compound, space group, case, functional, remark, average volume per atom [Å3/atom], lab value
Ta5N6, P63/mcm, -1% biaxial strain in the (0001) plane, PBEsol, -, 10.8, unstrained Ta5N6 (P63/mcm): volume 10.92 Å³/atom (diffraction)
HfGeSi2O8, P3, -, PBE, -, 19.2, -
CaIn2, P6_3/mmc, +2.4% biaxial strain in the (0001) plane, PBEsol, -, 26.9, -
Mo3S8W, Imm2, -, GFN1-xTB (tight binding), doubtful: it relaxed to a cell whose proportions differ from the given one's by over 8%, 17.6, -